Relaxed structures from a DFT study of interstitial Cu in InAs (F-43m)

They can include metastable forms and reference structures, such as a clean host or a free molecule. Learned potentials proposed many of the starting structures, and made any amorphous part.

A periodic cell (As27CuIn27, charge +1), relaxed in r2SCAN+rVV10:
55
Lattice="9.1235 0 -9.1235 0 9.1235 -9.1235 9.1235 9.1235 0" pbc="T T T"
As 13.679 13.654 -16.766
As 16.733 16.677 -16.752
As 10.658 10.611 -16.749
In 15.174 12.169 -15.191
As 10.646 7.575 -13.693
As 7.601 10.624 -13.699
As 13.685 10.593 -13.698
As 10.641 13.663 -13.674
As 16.747 13.658 -13.708
As 13.664 16.705 -13.706
Cu 12.677 14.682 -12.713
In 6.203 6.099 -12.166
In 9.128 9.103 -12.193
In 12.142 12.015 -12.143
As 10.646 4.546 -10.661
As 13.679 7.579 -10.655
As 4.553 10.624 -10.674
As 16.73 10.622 -10.678
As 7.589 13.655 -10.666
As 13.666 13.68 -10.668
As 10.627 16.712 -10.655
As 7.614 7.633 -10.619
As 10.593 10.6 -10.608
In 9.128 6.063 -9.15
In 6.061 9.144 -9.117
In 12.177 9.102 -9.133
In 15.244 12.127 -9.129
In 9.097 12.174 -9.111
In 12.153 15.214 -9.123
As 7.597 4.57 -7.617
As 4.564 7.589 -7.617
As 10.588 7.631 -7.635
As 13.677 10.63 -7.618
As 7.571 10.657 -7.595
As 10.65 13.666 -7.621
In 12.126 6.083 -6.223
In 9.111 2.998 -6.144
In 6.068 6.076 -6.084
In 3.036 9.088 -6.091
In 9.087 9.139 -6.078
In 15.246 9.113 -6.142
In 12.163 12.157 -6.093
In 9.144 15.187 -6.096
As 4.558 4.543 -4.579
As 7.597 7.582 -4.576
As 10.643 10.63 -4.586
In 6.072 3.024 -3.064
In 3.048 6.062 -3.054
In 9.142 12.151 -3.055
In 9.099 6.074 -3.038
In 6.083 9.088 -3.045
In 12.139 9.119 -3.05
In 3.036 3.018 -0.031
In 6.08 6.059 -0.028
In 9.11 9.113 -0.007

A periodic cell (As27CuIn27, charge -1), relaxed in r2SCAN+rVV10:
55
Lattice="9.1235 0 -9.1235 0 9.1235 -9.1235 9.1235 9.1235 0" pbc="T T T"
In 15.228 15.224 -18.238
As 10.636 10.649 -16.755
As 13.699 13.668 -16.754
As 16.734 16.738 -16.71
In 9.122 6.1 -15.207
In 12.149 9.157 -15.213
In 15.208 12.17 -15.206
As 10.645 7.621 -13.684
As 7.574 10.645 -13.704
As 13.709 10.63 -13.683
As 10.642 13.652 -13.698
As 16.746 13.675 -13.689
As 13.69 16.679 -13.69
In 6.11 6.081 -12.168
In 12.17 6.111 -12.153
In 9.111 9.153 -12.182
In 12.171 12.128 -12.164
In 9.112 15.189 -12.168
Cu 12.141 15.209 -12.153
In 12.166 18.183 -12.172
In 15.235 9.144 -12.13
As 10.649 4.571 -10.652
As 4.555 10.619 -10.663
As 13.675 13.713 -10.65
As 7.61 7.617 -10.645
As 13.696 7.614 -10.631
As 10.642 10.631 -10.63
As 16.745 10.679 -10.627
As 7.595 13.671 -10.64
As 10.645 16.699 -10.63
In 3.041 6.091 -9.092
In 9.132 6.092 -9.127
In 6.087 9.136 -9.12
In 12.19 9.146 -9.099
In 18.209 9.104 -9.132
In 9.13 12.171 -9.119
In 15.18 12.164 -9.141
As 7.588 4.595 -7.617
As 4.566 7.622 -7.589
As 10.655 7.601 -7.606
As 7.617 10.641 -7.592
As 13.691 10.676 -7.584
As 10.643 13.682 -7.585
In 3.033 3.035 -6.065
In 9.095 3.029 -6.111
In 6.083 6.091 -6.07
In 12.165 6.053 -6.112
In 9.133 9.11 -6.075
In 15.18 9.1 -6.111
As 4.551 4.576 -4.554
As 7.604 7.604 -4.549
As 10.659 10.614 -4.549
In 0.018 3.029 -3.047
In 6.074 3.039 -3.045
In 3.045 3.032 -0.021

A periodic cell (As27CuIn27, charge -1, atomic moments summing to 1.1 μB), relaxed in r2SCAN+rVV10 with forces of up to 0.13 eV/Å left:
55
Lattice="9.1235 0 -9.1235 0 9.1235 -9.1235 9.1235 9.1235 0" pbc="T T T"
In 12.226 12.222 -18.241
As 13.766 13.761 -16.78
As 10.699 10.689 -16.732
As 16.768 16.781 -16.747
In 12.218 9.179 -15.202
In 9.207 12.208 -15.183
In 15.221 12.222 -15.206
In 12.259 15.229 -15.191
As 16.843 13.71 -13.76
As 10.688 7.638 -13.692
As 7.653 10.674 -13.685
As 13.692 16.88 -13.731
As 13.648 10.727 -13.611
As 10.762 13.638 -13.599
Cu 13.283 13.262 -13.52
In 15.03 15.048 -12.41
In 8.98 8.963 -12.192
In 15.254 9.197 -12.169
In 6.12 12.19 -12.166
In 9.214 15.245 -12.165
In 11.873 11.838 -11.881
As 7.425 7.4 -10.75
As 13.715 7.663 -10.669
As 13.565 13.583 -10.71
As 7.663 13.719 -10.68
As 10.68 4.593 -10.641
As 4.606 10.675 -10.632
As 16.768 10.717 -10.645
As 10.69 16.79 -10.633
As 10.368 10.366 -10.427
In 6.08 3.103 -9.15
In 9.09 6.097 -9.166
In 6.095 9.06 -9.178
In 12.186 15.207 -9.153
In 9.16 0.071 -9.127
In 12.185 9.054 -9.04
In 9.021 12.172 -9.045
As 7.629 4.56 -7.59
As 10.626 7.529 -7.569
As 4.569 7.598 -7.603
As 7.531 10.592 -7.581
As 13.688 10.685 -7.633
As 10.666 13.683 -7.643
In 6.133 0.094 -6.125
In 3.061 3.076 -6.087
In 0.087 6.139 -6.137
In 6.125 6.115 -6.078
In 9.133 9.13 -6.096
As 4.594 4.582 -4.567
As 10.656 10.666 -4.59
As 7.641 7.622 -4.539
In 0.054 3.086 -3.06
In 3.059 0.088 -3.034
In 3.077 6.112 -3.043
In 6.152 6.15 -0.069

A periodic cell (As27CuIn27, atomic moments summing to 0.6 μB), relaxed in r2SCAN+rVV10:
55
Lattice="9.1235 0 -9.1235 0 9.1235 -9.1235 9.1235 9.1235 0" pbc="T T T"
As 10.653 10.617 -16.756
As 13.683 13.658 -16.767
As 16.742 16.693 -16.753
In 15.173 12.175 -15.188
As 10.642 7.578 -13.697
As 7.592 10.626 -13.709
As 13.687 10.591 -13.694
As 10.635 13.651 -13.675
As 16.747 13.665 -13.703
As 13.677 16.704 -13.703
Cu 12.663 14.686 -12.699
In 6.183 6.099 -12.168
In 9.12 9.114 -12.199
In 9.108 15.193 -12.155
In 12.14 12.02 -12.139
As 10.644 4.546 -10.666
As 13.68 7.578 -10.654
As 4.551 10.622 -10.677
As 16.74 10.627 -10.676
As 7.585 13.651 -10.665
As 13.661 13.688 -10.664
As 10.638 16.71 -10.656
As 7.614 7.63 -10.621
As 10.594 10.59 -10.602
In 15.226 12.126 -9.152
In 9.129 6.061 -9.147
In 6.062 9.145 -9.117
In 12.187 9.109 -9.121
In 9.098 12.172 -9.11
In 12.145 15.21 -9.125
As 7.593 4.562 -7.628
As 4.562 7.588 -7.615
As 10.596 7.622 -7.63
As 13.685 10.645 -7.615
As 7.573 10.652 -7.59
As 10.649 13.666 -7.614
In 12.134 6.082 -6.203
In 9.112 3.004 -6.136
In 6.075 6.072 -6.087
In 3.032 9.098 -6.097
In 9.095 9.134 -6.074
In 15.227 9.108 -6.147
In 12.158 12.149 -6.096
In 9.133 15.19 -6.106
As 4.553 4.545 -4.583
As 7.599 7.574 -4.573
As 10.65 10.624 -4.578
In 6.07 3.025 -3.067
In 3.049 6.068 -3.055
In 12.148 9.098 -3.057
In 9.138 12.144 -3.063
In 6.092 9.092 -3.038
In 3.04 3.021 -0.031
In 6.091 6.069 -0.022
In 9.115 9.107 -0.022

A periodic cell (As27CuIn27, charge +1), relaxed in r2SCAN+rVV10 with forces of up to 0.13 eV/Å left:
55
Lattice="9.1235 0 -9.1235 0 9.1235 -9.1235 9.1235 9.1235 0" pbc="T T T"
As 10.64 10.629 -16.771
As 13.678 13.664 -16.753
As 16.718 16.692 -16.745
In 12.129 9.117 -15.211
In 9.083 12.068 -15.246
In 15.196 18.204 -15.227
As 10.625 7.58 -13.705
As 7.571 10.6 -13.699
As 13.67 10.633 -13.718
As 10.627 13.665 -13.733
As 16.717 13.666 -13.705
As 13.675 16.703 -13.697
In 9.118 9.102 -12.185
In 15.214 15.196 -12.19
In 15.141 9.139 -12.126
In 12.171 12.123 -12.14
In 9.133 15.199 -12.086
As 10.614 4.543 -10.661
As 7.581 7.599 -10.666
As 13.654 7.562 -10.652
As 4.546 10.645 -10.678
As 10.616 10.621 -10.655
As 16.728 10.629 -10.655
As 7.583 13.651 -10.658
As 13.669 13.698 -10.664
As 10.661 16.74 -10.651
In 9.107 6.085 -9.159
In 6.07 9.136 -9.161
In 15.145 12.118 -9.163
In 12.15 9.11 -9.136
In 9.114 12.157 -9.13
In 12.14 15.19 -9.125
In 9.105 18.221 -9.128
As 4.521 7.634 -7.652
As 7.56 4.58 -7.615
As 10.619 7.58 -7.609
As 7.58 10.635 -7.628
As 13.667 10.611 -7.603
As 10.633 13.663 -7.616
In 5.958 6.112 -6.091
In 12.183 6.075 -6.111
In 9.105 9.138 -6.107
In 12.146 12.146 -6.096
In 6.08 12.162 -6.102
In 9.116 15.184 -6.099
Cu 8.763 5.729 -5.724
As 4.526 4.538 -4.572
As 7.59 7.597 -4.575
As 10.628 10.627 -4.578
In 6.071 3.032 -3.075
In 3.008 6.061 -3.057
In 12.167 9.125 -3.074
In 9.113 12.153 -3.066
In 3.034 3.046 -0.032
In 6.077 6.063 -0.017

A periodic cell (As27CuIn27, charge +1), relaxed in r2SCAN+rVV10:
55
Lattice="9.1235 0 -9.1235 0 9.1235 -9.1235 9.1235 9.1235 0" pbc="T T T"
As 10.667 10.642 -16.726
As 13.701 13.67 -16.744
As 16.723 16.713 -16.724
As 10.642 7.596 -13.681
As 7.604 10.642 -13.673
As 13.7 10.626 -13.699
As 10.672 13.69 -13.671
As 16.734 13.674 -13.696
As 13.665 16.703 -13.678
In 6.136 6.086 -12.169
In 12.162 6.083 -12.16
In 9.128 9.116 -12.164
In 12.169 12.095 -12.164
Cu 12.141 15.21 -12.142
As 16.72 10.645 -10.664
As 13.66 13.7 -10.671
As 10.642 4.559 -10.648
As 7.605 7.611 -10.633
As 13.682 7.595 -10.646
As 4.576 10.646 -10.637
As 10.631 10.63 -10.633
As 7.604 13.673 -10.638
As 10.656 16.72 -10.649
In 9.097 0.035 -9.095
In 6.103 3.031 -9.102
In 3.047 6.091 -9.063
In 9.132 6.085 -9.134
In 6.09 9.132 -9.116
In 12.167 9.115 -9.129
In 9.125 12.165 -9.118
As 7.602 4.582 -7.603
As 4.58 7.612 -7.592
As 10.631 7.61 -7.611
As 7.604 10.648 -7.601
As 13.668 10.644 -7.606
As 10.638 13.676 -7.597
In 6.097 0.024 -6.097
In 9.103 3.023 -6.108
In 3.043 3.051 -6.073
In 0.009 6.085 -6.077
In 6.074 6.08 -6.063
In 12.17 6.076 -6.147
In 3.041 9.11 -6.071
In 9.122 9.13 -6.086
In 6.086 12.166 -6.083
As 4.556 4.56 -4.555
As 7.603 7.607 -4.573
As 10.635 10.647 -4.574
In 3.046 0.053 -3.042
In 0.01 3.047 -3.043
In 6.079 3.051 -3.04
In 9.083 6.084 -3.039
In 6.078 9.108 -3.039
In 3.045 3.049 -0.014
In 6.085 6.087 -0.011

A periodic cell (As64CuIn64, charge +1), relaxed in r2SCAN+rVV10:
129
Lattice="-12.1647 0 12.1647 0 12.1647 12.1647 -12.1647 12.1647 0" pbc="T T T"
In -0.009 0.01 0.007
In -3.038 3.039 0.006
In -9.136 9.142 0.023
In -3.036 0.006 3.035
In -6.079 3.045 3.04
In -0.007 3.038 3.037
In -9.121 6.089 3.045
In -3.043 6.081 3.042
In -12.165 9.131 3.044
In -6.086 9.126 3.046
In -9.131 12.169 3.046
As -4.563 4.564 4.562
As -7.602 7.606 4.563
As -10.644 10.646 4.565
As -13.686 13.686 4.564
In -6.036 0.008 6.033
In -9.122 3.048 6.084
In -3.041 3.045 6.078
In -12.157 6.084 6.082
In -6.082 6.084 6.081
In -15.182 9.123 6.077
In -9.124 9.126 6.084
In -3.048 9.125 6.086
In -12.165 12.166 6.08
In -6.083 12.161 6.082
In -9.125 15.186 6.08
As -7.604 4.566 7.601
As -10.644 7.606 7.603
As -4.564 7.604 7.602
As -13.682 10.648 7.605
As -7.604 10.646 7.603
As -16.729 13.684 7.603
As -10.647 13.683 7.606
As -13.68 16.734 7.602
In -9.141 0.026 9.133
In -12.168 3.048 9.129
In -6.087 3.046 9.119
In -15.184 6.081 9.123
In -9.125 6.086 9.123
In -3.046 6.086 9.119
In -12.162 9.126 9.124
In -6.085 9.125 9.123
In -0.026 9.136 9.139
In -18.12 9.154 9.14
In -15.194 12.177 9.118
In -9.124 12.163 9.124
In -3.047 12.166 9.131
In -12.174 15.198 9.118
In -6.079 15.184 9.126
In -9.144 18.122 9.152
As -10.646 4.567 10.643
As -13.683 7.608 10.646
As -7.605 7.605 10.643
As -10.645 10.647 10.644
As -4.566 10.645 10.645
As -19.772 13.695 10.643
As -13.688 13.691 10.649
As -7.607 13.683 10.648
As -16.726 16.726 10.636
As -13.696 19.768 10.648
As -16.704 10.689 10.684
As -10.686 16.702 10.688
In -9.132 3.046 12.163
In -18.203 6.049 12.167
In -12.167 6.082 12.165
In -6.083 6.082 12.155
In -15.194 9.124 12.172
In -9.125 9.126 12.16
In -3.048 9.13 12.167
In -18.266 12.191 12.185
In -12.164 12.168 12.162
In -6.082 12.166 12.166
In -15.211 15.214 12.166
In -9.119 15.196 12.177
In -12.187 18.266 12.188
As -13.687 4.566 13.686
As -16.728 7.611 13.683
As -10.649 7.608 13.68
As -7.607 10.647 13.682
As -19.769 10.651 13.694
As -13.689 10.656 13.685
As -22.81 13.688 13.686
As -16.73 13.7 13.694
As -10.652 13.689 13.689
As -4.565 13.687 13.686
As -19.765 16.724 13.675
As -13.697 16.73 13.696
As -7.603 16.735 13.68
As -16.726 19.762 13.678
As -10.645 19.772 13.692
As -13.686 22.809 13.685
In -9.126 6.078 15.18
In -12.177 9.124 15.19
In -6.082 9.121 15.183
In -15.213 12.172 15.209
In -9.122 12.174 15.195
In -18.252 15.218 15.215
In -12.169 15.213 15.211
In -15.217 18.251 15.216
As -13.684 7.61 16.728
As -16.726 10.643 16.725
As -10.689 10.687 16.703
As -19.764 13.681 16.724
As -13.699 13.699 16.727
As -7.606 13.684 16.727
As -22.788 16.712 16.711
As -16.743 16.743 16.742
As -10.639 16.727 16.724
As -19.763 19.758 16.701
As -13.677 19.764 16.722
As -16.711 22.785 16.708
In -9.15 9.146 18.119
In -12.167 6.046 18.201
In -12.191 12.189 18.264
In -15.218 15.218 18.251
In -18.264 18.262 18.262
As -13.695 10.647 19.77
As -16.724 13.68 19.765
As -10.65 13.697 19.766
As -19.76 16.702 19.762
As -13.679 16.727 19.762
As -22.81 19.774 19.782
As -16.702 19.761 19.758
As -19.777 22.819 19.77
Cu -20.773 20.791 20.765
As -13.688 13.688 22.809
As -16.712 16.715 22.788
As -19.777 19.782 22.808
As -22.815 22.814 22.812

A periodic cell (As64CuIn64, charge +1), relaxed in r2SCAN+rVV10 with forces of up to 0.11 eV/Å left:
129
Lattice="-12.1647 0 12.1647 0 12.1647 12.1647 -12.1647 12.1647 0" pbc="T T T"
In -12.171 9.129 3.046
As -7.628 7.648 4.534
As -13.664 13.677 4.529
As -4.564 4.588 4.56
As -10.653 10.662 4.554
In -6.194 6.115 6.083
In -9.15 9.142 6.085
In -12.172 12.163 6.087
In -15.207 15.113 6.067
Cu -3.389 5.738 6.465
As -7.629 4.558 7.616
As -10.653 7.607 7.599
As -4.559 7.616 7.605
As -13.688 10.639 7.599
As -7.606 10.65 7.593
As -16.742 13.666 7.611
As -10.646 13.693 7.593
As -13.679 16.732 7.59
In -9.12 0.009 9.119
In -6.084 3.047 9.116
In -15.206 6.087 9.119
In -9.153 6.086 9.13
In -18.245 9.123 9.119
In -12.167 9.126 9.125
In -15.206 12.148 9.122
In -9.129 12.17 9.132
In -6.134 9.156 9.18
In -12.144 15.168 9.173
In -15.19 18.259 9.229
As -10.656 4.558 10.649
As -13.688 7.606 10.639
As -16.733 10.645 10.644
As -10.646 10.644 10.647
As -4.549 10.652 10.65
As -19.766 13.695 10.637
As -7.604 13.691 10.645
As -10.643 16.746 10.646
As -7.616 7.582 10.658
As -13.706 13.675 10.657
As -16.737 16.714 10.661
As -13.651 19.802 10.661
In -12.164 0.009 12.161
In -9.122 3.047 12.16
In -18.245 6.092 12.151
In -12.168 6.092 12.159
In -21.288 9.134 12.158
In -15.203 9.13 12.155
In -9.133 9.126 12.177
In -18.247 12.176 12.157
In -12.163 12.16 12.175
In -6.089 12.173 12.173
In -15.207 15.205 12.187
In -9.124 15.206 12.17
In -18.246 18.246 12.184
In -12.161 18.251 12.185
In -15.208 21.293 12.181
As -13.686 4.564 13.676
As -16.737 7.62 13.675
As -10.65 7.598 13.694
As -13.694 10.645 13.691
As -7.603 10.643 13.688
As -19.775 10.662 13.674
As -22.806 13.691 13.677
As -16.734 13.686 13.69
As -10.647 13.69 13.689
As -4.552 13.697 13.689
As -19.767 16.721 13.688
As -13.687 16.732 13.691
As -7.606 16.75 13.685
As -16.722 19.765 13.69
As -10.645 19.787 13.684
As -13.678 22.815 13.681
In -12.152 3.057 15.187
In -15.198 6.105 15.168
In -12.165 9.131 15.207
In -6.082 9.12 15.205
In -18.245 9.153 15.186
In -21.289 12.177 15.202
In -15.205 12.178 15.207
In -9.129 12.163 15.205
In -3.046 12.153 15.199
In -18.246 15.209 15.212
In -12.167 15.21 15.209
In -6.12 15.185 15.194
In -15.207 18.248 15.214
In -21.277 18.252 15.203
In -9.143 18.257 15.204
As -13.696 7.601 16.743
As -10.646 10.646 16.736
As -16.736 10.66 16.721
As -19.769 13.687 16.727
As -13.688 13.694 16.729
As -7.614 13.68 16.747
As -22.796 16.723 16.717
As -16.728 16.728 16.728
As -10.652 16.736 16.727
As -19.763 19.767 16.727
As -13.687 19.771 16.726
As -16.724 22.803 16.724
In -9.116 9.124 18.242
In -15.205 9.17 18.243
In -12.166 12.177 18.245
In -21.276 15.214 18.247
In -15.207 15.214 18.247
In -9.147 15.208 18.246
In -18.243 18.25 18.246
In -24.287 18.257 18.236
In -12.175 18.251 18.248
In -15.209 21.283 18.247
In -18.254 24.308 18.243
In -18.245 12.182 18.251
As -13.682 10.66 19.774
As -16.727 13.697 19.768
As -10.65 13.688 19.772
As -19.761 16.73 19.767
As -13.688 16.73 19.767
As -22.799 19.775 19.773
As -16.727 19.768 19.767
As -19.772 22.805 19.772
In -12.146 9.147 21.276
In -15.208 12.182 21.285
In -18.247 15.212 21.29
In -12.172 15.211 21.285
In -21.275 18.251 21.283
As -13.685 13.689 22.808
As -16.727 16.733 22.803
As -19.77 19.776 22.807
As -22.804 22.823 22.808
In -15.206 15.215 24.317

A periodic cell (As27CuIn27, charge +1), relaxed in r2SCAN+rVV10 with forces of up to 0.14 eV/Å left:
55
Lattice="9.1235 0 -9.1235 0 9.1235 -9.1235 9.1235 9.1235 0" pbc="T T T"
As 16.739 16.674 -16.75
As 10.64 10.62 -16.748
As 13.682 13.654 -16.739
In 9.185 12.165 -15.22
In 12.164 15.169 -15.225
In 15.202 18.104 -15.197
As 10.639 7.596 -13.714
As 7.546 10.645 -13.724
As 13.684 10.627 -13.71
As 10.638 13.689 -13.673
As 16.726 13.66 -13.703
As 13.646 16.676 -13.665
In 9.15 9.119 -12.17
In 12.18 12.155 -12.194
In 15.215 15.174 -12.181
In 12.15 18.233 -12.158
As 10.647 4.543 -10.67
As 7.579 7.61 -10.677
As 13.694 7.586 -10.66
As 16.735 10.608 -10.676
As 10.642 10.666 -10.66
As 7.595 13.675 -10.659
As 13.663 13.685 -10.662
As 4.542 10.621 -10.645
As 10.631 16.711 -10.644
In 9.177 6.14 -9.192
In 12.152 9.11 -9.172
In 15.216 12.157 -9.222
In 6.074 9.12 -9.126
In 9.103 12.162 -9.131
In 6.069 15.177 -9.132
In 12.147 15.193 -9.127
As 7.615 4.572 -7.637
As 4.55 7.587 -7.628
As 10.66 7.607 -7.596
As 7.599 10.627 -7.62
As 13.723 10.621 -7.576
As 10.64 13.658 -7.62
Cu 6.33 2.842 -6.399
In 6.078 6.098 -6.101
In 3.046 9.114 -6.103
In 9.113 9.122 -6.091
In 6.088 12.146 -6.097
In 12.131 12.139 -6.087
In 9.134 15.175 -6.088
As 4.559 4.537 -4.6
As 7.601 7.59 -4.578
As 10.635 10.614 -4.564
In 3.038 6.086 -3.061
In 6.076 9.111 -3.069
In 9.123 12.152 -3.058
In 6.052 3.037 -3.014
In 9.107 6.088 -3.042
In 3.032 3.032 -0.01
In 9.113 9.11 -0.003

A periodic cell (As27CuIn27, charge +1), relaxed in HSE06:
55
Lattice="9.1235 0 -9.1235 0 9.1235 -9.1235 9.1235 9.1235 0" pbc="T T T"
As 13.677 13.656 -16.761
As 16.732 16.681 -16.752
As 10.657 10.614 -16.75
In 15.178 12.168 -15.196
As 10.644 7.578 -13.696
As 7.601 10.625 -13.695
As 13.684 10.602 -13.698
As 10.636 13.662 -13.685
As 16.742 13.662 -13.704
As 13.676 16.713 -13.708
Cu 12.671 14.691 -12.703
In 6.204 6.098 -12.159
In 9.128 9.103 -12.191
In 12.137 12.017 -12.144
As 10.642 4.545 -10.661
As 13.679 7.579 -10.656
As 4.557 10.625 -10.67
As 16.731 10.619 -10.675
As 7.591 13.659 -10.665
As 13.672 13.672 -10.659
As 10.631 16.714 -10.656
As 7.616 7.632 -10.618
As 10.598 10.604 -10.613
In 9.126 6.06 -9.15
In 6.06 9.137 -9.116
In 12.174 9.101 -9.139
In 15.246 12.119 -9.127
In 9.098 12.171 -9.113
In 12.152 15.207 -9.122
As 7.599 4.563 -7.618
As 4.56 7.587 -7.615
As 10.591 7.629 -7.637
As 13.676 10.629 -7.621
As 7.576 10.652 -7.598
As 10.649 13.665 -7.617
In 12.127 6.09 -6.225
In 9.109 2.991 -6.142
In 6.071 6.073 -6.088
In 3.035 9.092 -6.093
In 9.09 9.135 -6.079
In 15.249 9.119 -6.144
In 12.165 12.155 -6.092
In 9.139 15.186 -6.097
As 4.558 4.547 -4.577
As 7.595 7.583 -4.575
As 10.643 10.631 -4.583
In 6.071 3.027 -3.062
In 3.042 6.063 -3.053
In 12.146 9.12 -3.051
In 9.136 12.148 -3.055
In 9.099 6.074 -3.042
In 6.08 9.092 -3.047
In 3.036 3.018 -0.033
In 6.077 6.058 -0.027
In 9.113 9.111 -0.009

A periodic cell (As27CuIn27, net moment 1 μB), relaxed in HSE06:
55
Lattice="9.1235 0 -9.1235 0 9.1235 -9.1235 9.1235 9.1235 0" pbc="T T T"
In 15.218 15.214 -18.239
As 10.64 10.646 -16.743
As 13.694 13.665 -16.743
As 16.727 16.728 -16.722
In 9.123 6.098 -15.206
In 12.152 9.141 -15.209
As 10.645 7.612 -13.685
As 7.585 10.644 -13.696
As 13.7 10.635 -13.692
As 10.637 13.666 -13.696
As 16.747 13.675 -13.689
As 13.685 16.694 -13.686
In 6.129 6.082 -12.167
In 12.17 6.105 -12.158
In 9.117 9.141 -12.18
In 12.168 12.12 -12.165
Cu 12.143 15.218 -12.154
In 12.169 18.219 -12.162
In 15.221 9.137 -12.146
As 4.559 10.629 -10.653
As 13.678 13.701 -10.653
As 10.652 4.568 -10.65
As 7.613 7.616 -10.642
As 13.696 7.61 -10.635
As 10.638 10.634 -10.634
As 16.735 10.662 -10.64
As 7.592 13.669 -10.638
As 10.64 16.705 -10.638
In 3.042 6.088 -9.079
In 9.132 6.088 -9.13
In 6.086 9.131 -9.123
In 12.181 9.136 -9.112
In 18.212 9.121 -9.112
In 9.129 12.171 -9.117
In 15.206 12.156 -9.119
As 7.595 4.587 -7.611
As 4.567 7.618 -7.593
As 10.646 7.607 -7.608
As 7.611 10.641 -7.599
As 13.685 10.66 -7.593
As 10.642 13.68 -7.586
In 3.042 3.042 -6.067
In 9.094 3.019 -6.114
In 6.078 6.09 -6.072
In 12.167 6.065 -6.122
In 9.133 9.124 -6.077
In 15.207 9.116 -6.111
In 6.092 12.169 -6.081
As 4.557 4.57 -4.554
As 7.601 7.61 -4.56
As 10.657 10.628 -4.552
In 0.016 3.037 -3.04
In 6.075 3.038 -3.046
In 9.091 6.07 -3.041
In 3.041 3.034 -0.013

A periodic cell (As27CuIn27, charge -1, net moment 2 μB), relaxed in HSE06:
55
Lattice="9.1235 0 -9.1235 0 9.1235 -9.1235 9.1235 9.1235 0" pbc="T T T"
In 12.229 12.225 -18.24
As 13.765 13.759 -16.774
As 10.697 10.693 -16.733
As 16.77 16.782 -16.748
In 12.211 9.177 -15.2
In 9.201 12.208 -15.18
In 15.231 12.211 -15.219
In 12.249 15.231 -15.198
As 16.837 13.708 -13.763
As 10.679 7.631 -13.697
As 7.645 10.67 -13.688
As 13.693 16.868 -13.73
As 13.657 10.719 -13.623
As 10.749 13.645 -13.6
Cu 13.288 13.271 -13.521
In 15.044 15.055 -12.392
In 8.998 8.984 -12.19
In 15.25 9.194 -12.17
In 6.124 12.192 -12.162
In 9.201 15.239 -12.163
In 11.885 11.847 -11.888
As 7.447 7.429 -10.739
As 13.718 7.661 -10.662
As 13.568 13.594 -10.69
As 7.659 13.717 -10.666
As 10.682 4.591 -10.645
As 4.601 10.677 -10.638
As 16.771 10.711 -10.647
As 10.69 16.788 -10.643
As 10.39 10.391 -10.438
In 6.075 3.091 -9.152
In 9.095 6.091 -9.163
In 6.09 9.068 -9.171
In 9.165 0.065 -9.129
In 12.177 15.206 -9.147
In 12.178 9.054 -9.048
In 9.03 12.167 -9.049
As 7.623 4.557 -7.592
As 10.624 7.538 -7.572
As 4.566 7.597 -7.598
As 7.548 10.591 -7.587
As 13.687 10.674 -7.633
As 10.661 13.683 -7.639
In 6.126 0.083 -6.123
In 3.058 3.071 -6.093
In 0.077 6.128 -6.138
In 6.12 6.109 -6.074
In 9.137 9.132 -6.093
As 4.587 4.577 -4.564
As 10.657 10.671 -4.585
As 7.638 7.623 -4.542
In 0.048 3.091 -3.065
In 3.063 0.082 -3.044
In 3.076 6.117 -3.041
In 6.147 6.143 -0.061

A periodic cell (As27CuIn27, charge -1), relaxed in HSE06 with forces of up to 0.16 eV/Å left:
55
Lattice="9.1235 0 -9.1235 0 9.1235 -9.1235 9.1235 9.1235 0" pbc="T T T"
As 13.771 13.741 -16.834
As 10.684 10.697 -16.739
As 16.774 16.765 -16.747
In 12.198 9.189 -15.193
In 9.178 12.209 -15.19
In 15.227 12.279 -15.186
In 12.344 15.19 -15.139
As 16.915 13.699 -13.776
As 10.674 7.659 -13.686
As 7.647 10.679 -13.687
As 13.709 16.924 -13.726
As 13.655 10.706 -13.627
As 10.69 13.647 -13.608
Cu 13.298 13.293 -13.548
In 14.977 14.965 -12.512
In 12.179 6.116 -12.168
In 8.976 8.987 -12.177
In 15.234 9.187 -12.166
In 9.177 15.237 -12.156
In 11.944 11.96 -11.855
As 7.402 7.396 -10.79
As 13.702 7.655 -10.661
As 16.758 10.707 -10.651
As 7.655 13.693 -10.67
As 10.66 4.608 -10.635
As 4.597 10.671 -10.629
As 13.601 13.633 -10.606
As 10.688 16.767 -10.637
As 10.441 10.412 -10.488
In 9.07 6.126 -9.171
In 6.108 9.059 -9.19
In 9.157 0.056 -9.137
In 6.073 3.078 -9.126
In 3.056 6.092 -9.102
In 12.166 9.038 -9.027
In 9.055 12.15 -9.047
As 7.621 4.573 -7.598
As 4.567 7.632 -7.591
As 7.538 10.595 -7.578
As 13.685 10.659 -7.63
As 10.673 13.671 -7.628
As 10.649 7.492 -7.539
In 6.135 0.098 -6.124
In 3.062 3.048 -6.08
In 0.115 6.132 -6.136
In 6.105 6.11 -6.085
In 9.147 9.115 -6.097
As 4.577 4.583 -4.566
As 10.652 10.651 -4.578
As 7.621 7.622 -4.544
In 0.063 3.079 -3.059
In 3.062 0.083 -3.038
In 6.101 3.058 -3.048
In 6.155 6.142 -0.08
In 3.086 3.097 -0.015
